Calculated properties

- Ca2Cu3Sb (R-3m): GGA-PBEsol V/N 19 Å^3/atom
- Ag2Al2SO3 (Pc): GGA-PBEsol (remark: doubtful) average high-frequency dielectric constant 5.425, long-wavelength index of refraction (isotropic average) 2.329
- ScNi2In (Fm-3m): PBEsol+DMFT largest long-lived d-shell local moment in the paramagnetic state 0.094 μB, maximum instantaneous local moment of a d shell 0.986 μB, quasiparticle mass renormalisation 1.292
- gamma-Sr2GeSe4: r²SCAN static relative permittivity 11
- PtZn2Ge (P63/mmc): GGA-PBEsol V/N 16 Å^3/atom
- KAuSe2 (P4/mbm), -3% biaxial strain in the (100) plane: HISS (remark: without LO-TO splitting) top zone-centre optical mode 252 cm⁻¹; vs experiment: unstrained KAuSe2 (P4/mbm): highest zone-centre phonon 231 cm⁻¹ (far-infrared absorption)
- RuGe (#62): HSE density of states N(E) averaged over approximately E_F ± 0.4 eV 0.493 states/eV per atom, max. Γ phonon freq. (computed cell) 287.0 cm⁻¹
- NaIr2 (#227): PET-MAD-S 1.6 (machine-learned potential) bulk modulus B 149 GPa
- Hg4ZnSe2Te3 (#44), [001]–[010] shear strain: +3%: r²SCAN mean distance to the closest neighbouring atom 2.704 Å, shortest bond length from Te to its first coordination sphere 2.649 Å, distance from Te to its farthest first-shell neighbor 2.837 Å
- MoVSi (#129): HSE (remark: doubtful: it includes the strain energy of another functional's geometry) enthalpy of formation -0.5 eV per atom
- Be2Ge2P3Bi (#5): r2SCAN+rVV10+SOC enthalpy of formation -0.1 eV per atom
- TaIr2In (I4/mmm): OFR2 density of states N(E) averaged over approximately E_F ± 0.2 eV 0.303 states/eV per atom, average electron speed at the Fermi level 3.488 10⁵ m/s
- Fr2BaCl4 (#139): GGA-PBEsol V/N 43 Å^3/atom
- MoCoAl5 (P4/mmm): PBEsol+DMFT largest long-lived d-shell local moment in the paramagnetic state 0.464 μB, maximum instantaneous local moment of a d shell 1.784 μB, quasiparticle mass renormalisation 1.306
- La2IrGaSb (#123): MACE-MPA-0 (machine-learned potential) V/N 30 Å^3/atom
- Sc2GeSe4 (#166): HSE06+D3(BJ) V/N 24 Å^3/atom
- Rb2MgO2 (#72): AM05 V/N 19 Å^3/atom
- TiCrN (#129): PET-OMat-S (machine-learned potential) G_H 147.0 GPa, Young's modulus E in the Hill approximation 365.4 GPa, C11 418.0 GPa, C12 139.8 GPa, C13 134.2 GPa, C33 483.7 GPa
- LiMgBN2 (I-4m2): BLYP computed direct band gap 3.643 eV
- HRhS2 (#31), biaxial ε_∥ = -1%, (010) plane: vdW-DF-cx V/N 15 Å^3/atom
- La2NiZnSi2 (Pmm2): PET-OMat-S (machine-learned potential) V/N 22 Å^3/atom
- SrAu2GeSn (#44): GGA-PBEsol θ_D from the mean sound velocity 177.4 K
- CaAg2Sn (#123): vdW-DF3-opt2 density of states N(E) averaged over approximately E_F ± 0.2 eV 0.428 states/eV per atom
- HfInN2 (#123): GGA-PBEsol longitudinal wave speed c_L in a polycrystal 5.375 km/s, isotropic aggregate V_S 2.736 km/s, θ_D from the mean sound velocity 396.3 K